| Compound | Space group | Case | Method | Work function φ [eV] | measured |
|---|---|---|---|---|---|
| cubic intermetallic TiCo2Hg | Fm-3m, no. 225 | (110) face, d_slab = 6.4 Å | DFT-PBE | 4.54 | - |
| monoclinic ordered Zr0.5Ti0.5Si2 | P21/m, no. 11 | (010) face, d_slab = 5.4 Å | optB88-vdW | 4.26 | - |
| trigonal intermetallic NiZnSn2 | P-3m1, no. 164 | (10-10) face, d_slab = 10.8 Å | DFT-PBE | 4.30 | - |
| 3R-TaS2 | R3m | sheet, 2 layers | DFT-PBE | 5.97 | TaS2 (P63/mmc): work function 5.6 eV |